Calculated properties

hybrid DFT (HSE06) run on YInSc2Al2N6 [Cm] finished: cell volume per atom = 11.1 A^3/atom
DFT (PBEsol) run on Mg3ZnSe4 [P-43m] finished: E_f = -1.07 eV per atom
optPBE-vdW run on Cs2Na2Mg4Sb3As [I4mm] finished: cell volume per atom = 33.5 A^3/atom
DFT (PBEsol) run on BaPtGa [P6_3/mmc] finished: cell volume per atom = 25.6 A^3/atom
DFT (r2SCAN) run on CsLiCdF6 [P312] finished: cell volume per atom = 18.2 A^3/atom
r2SCAN+SOC run on LiMoOsAl [F-43m] finished: cell volume per atom = 13.8 A^3/atom
DFT (PBEsol) run on CuAl5O8 [F-43m] finished: calculated electronic band gap = 0.85 eV
mBEEF run on Al2SiS [I-42d] finished: cell volume per atom = 21.5 A^3/atom
DFT (LDA) run on SrAgGa2Sn [Imm2] finished: cell volume per atom = 22.1 A^3/atom
DFT (PBEsol) run on CaF2-type chromium dioxide finished: net magnetic moment μ = 0.67 μB/atom; vs experiment: CrO2 (rutile, P42/mnm): saturation moment per atom = 0.67 μB (0 K)
DFT (r2SCAN) run on LiFeBr4 [Cmmm] (remark: doubtful: it relaxed to a cell whose proportions differ from the given one's by over 8%) finished: net magnetic moment μ = 0.00 μB/atom
DFT (PBEsol) run on SrMo2Si2C [P4/mmm] finished: cell volume per atom = 16.2 A^3/atom
SCAN+rVV10 run on WRu2Si [P4/mmm] finished: D(E) averaged from about 0.2 eV below to about 0.2 eV above EF = 0.481 states/eV per atom, mean Fermi velocity ⟨vF⟩ = 5.889 10⁵ m/s
DFT (PBEsol) run on BeCd3S4 [I-42m] finished: cell volume per atom = 21.5 A^3/atom
DFT (PBEsol) run on LaZn3Si [P4mm] finished: bulk modulus B0 = 87 GPa
hybrid DFT (HSE06) run on TiPt2O6 [P-31m], fixed HfPt2O6 cell finished: calculated direct band gap = 2.257 eV
MACE-MPA-0 (machine-learned potential) run on SrRhGa [P4/nmm], ε_biax = +1.5% in the (001) plane, all other strains zero finished: E(ε) − E(0) = 3.344 meV atom⁻¹, direction-averaged in-plane stress σip (positive for tension) = 1.393 GPa
SG4 run on TaNbAg [P4/nmm] finished: calculated electronic band gap = 0.00 eV
r2SCAN+D3(BJ) run on silicon phosphide (SiP) [R-3m], under an applied pressure of 1.5 GPa finished: cell volume per atom = 19.4 A^3/atom; vs experiment: SiP (Cmc21) at ambient pressure: volume = 20.64 Å³/atom (293 K, diffraction)
GFN1-xTB (tight binding) run on In4AsP3 [Pm-3m], +1% [110] uniaxial strain finished: E(ε) − E(0) = 0.348 meV atom⁻¹, applied uniaxial stress (σ > 0 for tension) = 0.654 GPa
DFT (LDA) run on In4GaAlP2As4 [P1] finished: calculated electronic band gap = 0.36 eV
hybrid DFT (HSE06) run on AgCuHgGeTe4 [I-4] finished: E_f = -0.21 eV per atom
SOGGA run on BaRu2BGe2 [P4/mmm] finished: D(E) averaged from about 0.2 eV below to about 0.2 eV above EF = 0.392 states/eV per atom
hybrid DFT (HSE06) run on cupric oxide (CuO) [P4_2/mmc], ε = -2.4% along [100], all other strain components zero finished: calculated electronic band gap = 0.00 eV